Compound & Symmetry & Case & measured & Theory & Remark & Result \\
\hline
orthorhombic perovskite BiInO$_{3}$ & Pna2$_{1}$, no. 33 & +2.4% biaxial strain in the (001) plane, other dimensions held & - & HSE06 & - & calculated E$_{g}$ 4.11 eV \\
TaAg$_{2}$Cu$_{3}$ & P4mm, no. 99 & - & - & MACE-MPA-0 (machine-learned potential) & - & wavenumber of the lowest-lying optical phonon at the Brillouin zone centre (negative if imaginary) 59.16 1/cm \\
InB$_{4}$P$_{3}$As$_{2}$ & R3m, no. 160 & at 1.5 GPa & - & TASK & - & D(E) averaged from about 0.2 eV below to about 0.2 eV above E$_{F}$ 0.136 states/eV per atom \\
Sc2YAl2N5 & R3m & +3% biaxial strain in the (0001) plane & - & r2SCAN & without LO-TO splitting & highest optical phonon frequency at Γ 680 1/cm \\
TiZn & Cmmm, no. 65 & - & - & RPA@r2SCAN & - & heat of formation -0.19 eV per atom \\
Li & Im-3m & -2.4% uniaxial strain along [001] & unstrained Li (Im-3m): density 0.534 g/cm³ (specific gravity) & r2SCAN & - & mass density 0.547 g/cm³; mean NN distance 3.014 Å; minimum first-shell coordination distance d$_{min}$ of Li 3.014 Å; maximum first-shell bond length around lithium 3.014 Å; avg. transverse strain ε$_{T}$ 1.329 % \\
Mg2PdAg & P4/mmm & - & - & PBEsol+SOC & - & D(E) averaged from about 0.2 eV below to about 0.2 eV above E$_{F}$ 0.347 states/eV per atom \\
ZnAlBO$_{4}$ & I$\bar{4}$, no. 82 & - & - & PBEsol & - & heat of formation -2.41 eV per atom \\
AgCu$_{2}$SbTe$_{4}$ & I$\bar{4}$2m, no. 121 & +0.75% biaxial strain in the (110) plane & - & PBEsol+D3 & - & D(E) averaged from about 0.2 eV below to about 0.2 eV above E$_{F}$ 0.299 states/eV per atom \\
CdZn$_{2}$HgSeTe$_{3}$ & Cm, no. 8 & - & - & Stillinger-Weber (force field) & - & Hill shear modulus 20.82 GPa; polycrystalline Young's modulus (Hill) 55.18 GPa; maximum phonon frequency at Γ (simulation cell) 289.7 1/cm; mixing energy relative to CdHg$_{3}$SeTe$_{3}$ and CdZn$_{3}$SeTe$_{3}$ in the R3m structure 4.395 meV per atom; Hill-averaged Poisson ratio 0.325; aggregate compressional wave velocity V$_{P}$ 3.547 km/s \\
ScAuSe$_{2}$ & R3m, no. 160 & - & - & optB88-vdW & without LO-TO splitting & highest optical phonon frequency at Γ 269 1/cm \\
RhCu2Al & P4/mmm & - & - & LDA & - & atomic volume 12.1 A^3/atom \\
CdIn$_{2}$O$_{4}$ & P$\bar{4}$2m, no. 111 & - & CdIn2O4 (spinel, Fd-3m): density 6.92 g/cm³ (powder) & HSE06 & - & mass density 5.495 g/cm³; mean NN distance 2.076 Å; unit-cell parameter a 4.868 Å; cell length c 5.178 Å; ⟨d⟩ from the In site to its 4 NNs 2.057 Å \\
Ga$_{2}$AlBP$_{4}$ & R3m, no. 160 & -1.5% biaxial strain in the (11-20) plane & - & r2SCAN & - & wavenumber of the lowest-lying optical phonon at the Brillouin zone centre (negative if imaginary) 71.89 1/cm \\
Ga$_{4}$SiGeSe$_{2}$ & I$\bar{4}$, no. 82 & - & - & PBEsol & doubtful & static k value 17.5 \\
SrCuGe & P6$_{3}$/mmc, no. 194 & +1.6% biaxial strain in the (11-20) plane & - & PBEsol & - & wavenumber of the lowest-lying optical phonon at the Brillouin zone centre (negative if imaginary) 64.42 1/cm \\
CaMg$_{2}$Sb$_{2}$ & P$\bar{3}$m1, no. 164 & +3% biaxial strain in the (0001) plane & unstrained CaMg2Sb2 (P-3m1): volume 28.51 Å³/atom (diffraction) & LDA & - & atomic volume 27.7 A^3/atom \\
FePtCoNi$_{5}$ & P4/mmm, no. 123 & - & - & PBEsol & - & heat of formation -0.05 eV per atom \\
Zr$_{2}$Co$_{2}$Ag & Immm, no. 71 & +1.5% biaxial strain in the (001) plane & - & AM05 & - & magnetic moment 0.12 μB/atom \\
CdPbSSe & P-6m2 & - & - & r2SCAN+rVV10 & - & atomic volume 24.5 A^3/atom \\
CdIn$_{2}$GeSb$_{2}$As$_{2}$ & Fmm2, no. 42 & - & - & PET-OMat-S+D3(BJ) (machine-learned potential) & - & transverse wave speed c$_{T}$ in a polycrystalline solid 1.966 km/s; Θ$_{D}$ (elastic) 210.6 K \\
Sc$_{4}$Ir & P$\bar{1}$, no. 2 & - & - & r2SCAN+rVV10 & - & calculated E$_{g}$ 0.00 eV \\
NaIn$_{2}$I$_{3}$ & Immm, no. 71 & - & - & mBJ & - & orientationally averaged effective hole mass (harmonic average) 0.496 m_e \\
NaZr$_{2}$PTe$_{2}$ & R$\bar{3}$m, no. 166 & on the lattice of NaZr2AsTe2 & - & PBEsol & - & D(E) averaged from about 0.2 eV below to about 0.2 eV above E$_{F}$ 0.299 states/eV per atom \\
LaCuAlSi2 & I4mm & on the lattice of LaPtAlSi2 & - & r2SCAN & - & D(E) averaged from about 0.2 eV below to about 0.2 eV above E$_{F}$ 0.235 states/eV per atom; ħω_p (directional average) 5.118 eV; basal-plane Drude plasma energy ħω_p 5.957 eV; c-axis Drude plasma frequency 2.760 eV; directionally averaged resistivity–mean free path product 18.78 10⁻¹⁶ Ω m²; basal-plane ρλ 14.25 10⁻¹⁶ Ω m² \\
Ga₂ZnSeSTe₂ & P1 & -1% isotropic strain within the (100) plane & - & HSE06 & - & calculated E$_{g}$ (direct) 2.184 eV \\
MgWRh$_{2}$ & P4/mmm, no. 123 & +1.5% biaxial strain in the (100) plane & - & r2SCAN & - & atomic volume 15.1 A^3/atom \\
ordered GeS$_{1.25}$Te$_{0.75}$ & P3m1, no. 156 & - & - & rVV10 & - & bulk modulus B 35 GPa \\
Rb$_{2}$Na$_{2}$HfS$_{4}$ & C222, no. 21 & - & - & PET-OMat-S (machine-learned potential) & - & atomic volume 33.8 A^3/atom \\
TiTaCr$_{4}$ & F$\bar{4}$3m, no. 216 & +2% biaxial strain in the (110) plane & - & LDA & - & D(E) averaged from about 0.2 eV below to about 0.2 eV above E$_{F}$ 0.653 states/eV per atom; E(ε) − E(0) 11.89 meV per atom; average of the two in-plane principal stresses (tension taken as positive) 7.029 GPa \\
Cs$_{2}$Rb$_{2}$AuBr$_{3}$ & Cmmm, no. 65 & - & - & r2SCAN+D3(BJ) & - & average electronic part of the relative permittivity 2.730; orientationally averaged refractive index in the long-wavelength limit 1.652 \\
LuNbO4 & P4/nbm & - & - & r2SCAN+D3(BJ) & - & maximum phonon frequency at Γ (simulation cell) 790.6 1/cm \\